| formula | symmetry | system | experimental value | method | remark | result |
|---|---|---|---|---|---|---|
| NiCu3Ag2 | P-3m1 | -1% uniaxial strain along [0001] | - | r2SCAN meta-GGA | - | mean transverse strain 0.302 % |
| Au2B | P63/mmc | - | - | DFT (PBEsol) | without LO-TO splitting | highest zone-center phonon frequency 415 cm⁻¹ |
| NbZrCN | R3m | - | - | HSE06 hybrid DFT | - | density of states within about 0.2 eV of the Fermi level 0.282 states/eV per atom; mean Fermi velocity 7.590 10⁵ m/s |
| chalcopyrite AgAlSe2 | - | - | - | DFT (PBEsol) | - | lowest optical phonon at the zone centre (negative if imaginary) 24.99 cm⁻¹; lattice thermal conductivity along the c axis at 300 K 0.892 W/(m K) |
| tetragonal ZrNi2Si2 | No. 139 | (001) in-plane biaxial strain of -1.2% | unstrained ZrNi2Si2 (I4/mmm): volume = 13.61 Å³/atom (diffraction) | SevenNet-l3i5 (machine-learned potential) | - | volume 14 Å³ per atom |
| CaPdN | P42/mmc | - | - | DFT (PBEsol) | - | resistivity at 300 K 6 μΩ cm |
| cubic IrPdCuGa | No. 216 | 10 GPa | - | r2SCAN meta-GGA | - | lowest optical phonon at the zone centre (negative if imaginary) 165.5 cm⁻¹ |
| cubic Nb3CrC4 | No. 221 | (001) in-plane biaxial strain of -1% | - | r2SCAN meta-GGA | without LO-TO splitting | highest zone-center phonon frequency 637 cm⁻¹ |
| rock-salt SnTe | No. 225 | - | volume = 31.55 Å³/atom (diffraction) | DFT (PBEsol) | - | volume 31 Å³ per atom |
| rhombohedral CaSc2HfO6 | No. 148 | - | - | MACE-MPA-0 (machine-learned potential) | - | shear modulus (Hill average) 55.83 GPa; Young's modulus (Hill average) 140.4 GPa; elastic constant C11 264.6 GPa; elastic constant C12 84.72 GPa; elastic constant C13 26.74 GPa; elastic constant C33 133.2 GPa |
| trigonal Co2SiGe2 | No. 164 | - | - | r2SCAN meta-GGA | - | lattice constant a 3.925 Å; lattice constant c 4.813 Å; density 7.532 g/cm³; mean distance to the nearest neighbour 2.388 Å |
| orthorhombic TaMoAuPt | No. 47 | - | - | SCAN+rVV10 | - | density of states within about 0.2 eV of the Fermi level 0.777 states/eV per atom; mean Fermi velocity 3.741 10⁵ m/s |
| monoclinic SnPb4SeTe4 | No. 12 | - | - | SG4 | - | theoretical smallest direct gap 0.279 eV |
| hexagonal MoN | No. 194 | (10-10) in-plane biaxial strain of +1.2% | - | DFT (PBEsol) | without LO-TO splitting | highest zone-center phonon frequency 587 cm⁻¹ |
| Cs2SCl4Br2 | I4/mmm | - | - | DFT (PBEsol) | - | elastic Debye temperature 143.1 K |
| Ir5Pt | Cmmm | -1% biaxial strain in the (001) plane | - | HSE06 hybrid DFT | - | volume 14 Å³ per atom |
| monoclinic ordered Sr0.5Ca0.5I2 | No. 10 | - | - | HSE06+D3 | - | lowest optical phonon at the zone centre (negative if imaginary) 34.73 cm⁻¹ |
| monoclinic FeNiPt8 | No. 10 | - | - | DFT (PBEsol) | - | density of states within about 0.4 eV of the Fermi level 1.201 states/eV per atom; spin polarisation near the Fermi level -10.71 %; shear modulus (Hill average) 85.75 GPa; Young's modulus (Hill average) 232.5 GPa; highest zone-centre vibration of the computed cell 278.2 cm⁻¹; largest spin moment on one atom 3.087 μB |
| tetragonal Sr4PBiO | No. 107 | - | - | r2SCAN+D3(BJ) | doubtful | hole mass (harmonic mean over directions) 0.361 m_e |
| tetragonal Ga2Al2B3P7 | No. 119 | - | - | r2SCAN meta-GGA | - | lowest optical phonon at the zone centre (negative if imaginary) 80.80 cm⁻¹; mean lattice thermal conductivity at 300 K 46.66 W/(m K); lattice thermal conductivity across the c axis at 300 K 57.55 W/(m K); mean lattice thermal conductivity at 300 K with a single isotope of each element 48.92 W/(m K) |
| orthorhombic BaZn2Ge2 | No. 69 | - | - | DFT (PBEsol) | doubtful: it relaxed to a cell whose proportions differ from the given one's by over 8% | formation energy -0.4 eV per atom |
| LiZrSe2 | P-3m1 | - | - | r2SCAN meta-GGA | - | density of states within about 0.2 eV of the Fermi level 0.401 states/eV per atom; mean Fermi velocity 5.238 10⁵ m/s; Drude plasma energy (mean over directions) 4.024 eV; Drude plasma energy (in the basal plane) 4.780 eV; Drude plasma energy (along c) 1.698 eV; resistivity times mean free path, ρλ (mean over directions) 17.64 10⁻¹⁶ Ω m² |
| CrTiWN3 | P3m1 | - | - | PET-OMat-S (machine-learned potential) | - | elastic constant C44 70.18 GPa; Poisson's ratio (Hill average) 0.265; longitudinal speed of sound in a polycrystal 6.604 km/s; transverse speed of sound in a polycrystal 3.734 km/s; elastic Debye temperature 583.2 K |
| InGa2AlSb4 | Cm | - | - | r2SCAN meta-GGA | - | theoretical smallest direct gap 0.568 eV |